Calculations on FeCo3Ni2 in P3m1, No. 156 with PET-OMat-S (machine-learned potential) yield a formation energy of 0.01 eV/atom.

Calculations on dhcp Pd in P63/mmc, No. 194 with DFT (PBE) yield a density of states within about 0.2 eV of the Fermi level of 2.244 states/eV per atom and a mean Fermi velocity of 2.239 10⁵ m/s.

With r2SCAN meta-GGA, we obtain for ordered Sc0.8In0.2N in Immm, No. 71 (+3% biaxial (001) strain at constant perpendicular cell length) a mean distance to the nearest neighbour of 2.281 Å, a shortest distance from N to its first shell of neighbours of 2.253 Å and a longest distance from N to its first shell of neighbours of 2.360 Å.

Calculations on HfVN2 in P4/mmm with MACE-MPA-0 (machine-learned potential) yield a shear modulus (Hill average) of 106.0 GPa, a Young's modulus (Hill average) of 277.1 GPa, an elastic constant C11 of 406.7 GPa, an elastic constant C12 of 177.6 GPa, an elastic constant C13 of 144.5 GPa and an elastic constant C33 of 407.0 GPa.

Calculations on a sheet of BiTeCl (+0.8% uniaxial strain along a shortest lattice vector) with SCAN (remark: doubtful) yield an ionization potential of 6.09 eV.

When MgSiO3 (enstatite, Pbca) is measured, the band gap is 8.8 eV (300 K, normal-incidence specular reflectance). Calculations on MgSiO3 in R32, No. 155 with PBE0@PBE yield a calculated smallest direct gap of 8.026 eV.

Calculations on LiPd4Au2Cd in Pmmm, No. 47 with PET-OMat-S (machine-learned potential) yield a formation energy of -0.27 eV/atom.

Calculations on ZrTiTa2Si2 in Amm2 with DFT-LDA yield a density of states within about 0.2 eV of the Fermi level of 0.872 states/eV per atom.

With PET-OMAD-S (machine-learned potential), we obtain for Zr3CN2 in C2/m, No. 12 a lowest optical phonon at the zone centre (negative if imaginary) of 163.3 cm⁻¹.

With DFT-LDA, we obtain for VPtS2Se2 in P3m1, No. 156 a magnetic moment of 0.19 μB/atom.

With DFT (PBEsol), we obtain for Pt6GeSi2 in P-62m a density of states within about 0.2 eV of the Fermi level of 0.207 states/eV per atom.

With DFT (PBE), we obtain for ZnGeN2 in R3m, No. 160 (sheared by +1.5% between the [11-20] and [1-100] axes) a mean distance to the nearest neighbour of 1.889 Å, a shortest distance from Zn to its first shell of neighbours of 1.984 Å and a longest distance from Zn to its first shell of neighbours of 2.120 Å.

With SevenNet-0 (machine-learned potential), we obtain for Ag2InN2I in I-4m2, No. 119 (+1% biaxial strain parallel to (001)) a volume of 18.3 Å³/atom.

With DFT (PBEsol), we obtain for YScInN3 in I4mm, No. 107 (remark: doubtful) a mean electronic relative permittivity of 10.70 and a long-wavelength refractive index (mean over directions) of 3.271.

Calculations on PtNiCu2Al4 in Pmmm, No. 47 (-3% biaxial (001) strain at constant perpendicular cell length) with DFT-LDA yield a density of states within about 0.2 eV of the Fermi level of 0.239 states/eV per atom.

With RPBE, we obtain for C11b MoGe2 a density of states within about 0.2 eV of the Fermi level of 0.258 states/eV per atom, a mean Fermi velocity of 3.819 10⁵ m/s and an energy relative to the Pnma structure of 20.75 meV/atom.

Experiment gives AuZn (Pm-3m) a volume of 15.58 Å³/atom (diffraction). With r2SCAN meta-GGA, we obtain for B2 AuZn in Pm-3m, No. 221 a volume of 15.7 Å³/atom.

With MACE-MPA-0 (machine-learned potential), we obtain for KNbNCl in P-6m2 a formation energy of -0.53 eV/atom.

Calculations on theta-CuGa2 with r2SCAN meta-GGA yield a density of states within about 0.2 eV of the Fermi level of 0.250 states/eV per atom and a mean Fermi velocity of 11.63 10⁵ m/s.

Calculations on fluorite-type SiO2 in Fm-3m, No. 225 with DFT (PBEsol) (remark: doubtful: it includes the strain energy of another functional's geometry) yield an energy relative to the C2221 structure of 1116 meV/atom.

Calculations on AgIn in C2/m, No. 12 (+1.5% biaxial strain parallel to (001)) with r2SCAN meta-GGA (remark: without LO-TO splitting) yield a highest zone-center phonon of 156 cm-1.

With rigid-ion Morse (force field), we obtain for SrCaTiSnO6 in Pmmm a volume of 12.5 Å³/atom.

With r2SCAN meta-GGA, we obtain for Ni3Pd in Fm-3m, No. 225 (under an applied pressure of 5 GPa) a density of states within about 0.2 eV of the Fermi level of 1.013 states/eV per atom, a mean Fermi velocity of 3.647 10⁵ m/s, a spin polarisation near the Fermi level of -71.63 % and a largest spin moment on one atom of 0.797 μB.

In the lab, GeO2 (P42/mnm) shows a C33 of 599.4 GPa (single crystal, ultrasonics), a C44 of 161.5 GPa (rutile structure, 298 K), a Poisson's ratio of 0.256 (rutile, 293 K, Hill average of single-crystal elastic constants, ultrasonic pulse), a longitudinal speed of sound of 8.56 km/s (rutile, 293 K, Hill average of single-crystal elastic constants, ultrasonic pulse), a transverse speed of sound of 4.9 km/s (rutile, 298 K) and a Debye temperature of 870 K (tetragonal). With DFT (PBE), we obtain for argutite (GeO2) an elastic constant C33 of 500.6 GPa, an elastic constant C44 of 129.5 GPa, a Poisson's ratio (Hill average) of 0.248, a longitudinal speed of sound in a polycrystal of 7.840 km/s, a transverse speed of sound in a polycrystal of 4.537 km/s and an elastic Debye temperature of 701.6 K.